Calculated properties

bcc elemental iron [Im-3m, No. 229] / revPBE / elastic constant C12: 137.2 GPa / elastic constant C44: 89.43 GPa / largest spin moment on one atom: 2.287 μB / Poisson's ratio (Hill average): 0.312 / longitudinal speed of sound in a polycrystal: 5.899 km/s / transverse speed of sound in a polycrystal: 3.082 km/s [experimental value: C12 141 GPa (α, bcc, single crystal, 298 K), C44 116 GPa (bcc, 250 K), ordered moment 2.18 μB (for Fe, net of 3d and 4s parts, neutron diffraction), Poisson's ratio 0.28 (welded), longitudinal speed of sound 5.9 km/s (isotropic material), transverse speed of sound 3225 m/s (polycrystal, soft iron)]
half-Heusler MnPdSb / GGA-PBEsol / elastic constant C12: 101.5 GPa / elastic constant C44: 36.04 GPa / largest spin moment on one atom: 3.835 μB / Poisson's ratio (Hill average): 0.393 / longitudinal speed of sound in a polycrystal: 4.223 km/s / transverse speed of sound in a polycrystal: 1.771 km/s [experimental value: ordered moment 3.95 μB (half-Heusler, for Mn, spin moment only, XMCD sum rules)]
Cu3Au-type MnNi₃ / GGA-PBEsol / elastic constant C12: 159.3 GPa / elastic constant C44: 147.7 GPa / largest spin moment on one atom: 3.060 μB / Poisson's ratio (Hill average): 0.277 / longitudinal speed of sound in a polycrystal: 6.216 km/s / transverse speed of sound in a polycrystal: 3.453 km/s [experimental value: ordered moment 3.5 μB (for Mn, neutron diffraction)]
Co2VSi [Fm-3m] / GGA-PBE / elastic constant C12: 185.1 GPa / elastic constant C44: 134.0 GPa / largest spin moment on one atom: 1.084 μB / Poisson's ratio (Hill average): 0.316 / longitudinal speed of sound in a polycrystal: 6.929 km/s / transverse speed of sound in a polycrystal: 3.593 km/s
CaFeO₂ [P4/mmm, No. 123], constrained to the CaCuO₂ lattice / WC / elastic constant C12: 90.06 GPa / elastic constant C13: 47.29 GPa / elastic constant C33: 167.4 GPa / elastic constant C44: 56.34 GPa / largest spin moment on one atom: 2.908 μB / Poisson's ratio (Hill average): 0.222
Heusler Co₂GeMn / r²SCAN / elastic constant C12: 168.7 GPa / elastic constant C44: 144.9 GPa / largest spin moment on one atom: 3.151 μB / Poisson's ratio (Hill average): 0.285 / longitudinal speed of sound in a polycrystal: 6.380 km/s / transverse speed of sound in a polycrystal: 3.498 km/s [experimental value: ordered moment 3.25 μB (for Mn, XMCD)]
FePd₃ [Pm-3m, No. 221], constrained to the Ni₃Fe lattice / GGA-PBE / elastic constant C12: 530.8 GPa / elastic constant C44: 259.7 GPa / largest spin moment on one atom: 2.870 μB / Poisson's ratio (Hill average): 0.371 / longitudinal speed of sound in a polycrystal: 7.588 km/s / transverse speed of sound in a polycrystal: 3.435 km/s [experimental value: unstrained FePd3 (phase not stated): ordered moment 3 μB (for Fe)]
face-centered cubic nickel / GGA-PBE / elastic constant C12: 159.2 GPa / elastic constant C44: 130.7 GPa / largest spin moment on one atom: 0.643 μB / Poisson's ratio (Hill average): 0.293 / longitudinal speed of sound in a polycrystal: 6.036 km/s / transverse speed of sound in a polycrystal: 3.264 km/s [experimental value: C12 155 GPa (single crystal, mean of published measurements), C44 124 GPa (single crystal, resonant frequency in saturating field), ordered moment 0.6 μB (fcc, for Ni, 0 K, neutron diffraction), Poisson's ratio 0.31 (fcc), longitudinal speed of sound 5810 m/s, or 5.81 km/s (fcc, 293 K), transverse speed of sound 2990 m/s]
triiron silicide (Fe₃Si) [Pm-3m, No. 221] / GGA-PBEsol / elastic constant C12: 192.2 GPa / elastic constant C44: 124.9 GPa / largest spin moment on one atom: 2.034 μB / Poisson's ratio (Hill average): 0.359 [experimental value: Fe3Si (Fm-3m): ordered moment 1.2 μB (for Fe)]
manganese metal (Mn) [Im-3m, No. 229] / GGA-PBEsol / elastic constant C12: 250.4 GPa / elastic constant C44: 146.9 GPa / largest spin moment on one atom: 0.630 μB [experimental value: Mn (α-Mn, I-43m): ordered moment 1.78 μB (for Mn, second of four inequivalent moments)]
Co₃Nb [Pm-3m, No. 221], constrained to the NbZn₃ lattice / GGA-PBEsol / elastic constant C12: 50.75 GPa / elastic constant C44: 74.35 GPa / largest spin moment on one atom: 0.812 μB / Poisson's ratio (Hill average): 0.206 / longitudinal speed of sound in a polycrystal: 4.281 km/s / transverse speed of sound in a polycrystal: 2.606 km/s
L10 FeNi [P4/mmm] / GGA-PBEsol / elastic constant C12: 45.28 GPa / elastic constant C13: 163.7 GPa / elastic constant C33: 336.9 GPa / elastic constant C44: 143.1 GPa / largest spin moment on one atom: 2.533 μB / Poisson's ratio (Hill average): 0.288 [experimental value: Fe0.5Ni0.5 (alloy, Fm-3m): ordered moment 2.54 μB (single crystal, for Fe, 300 K, disordered, neutron scattering)]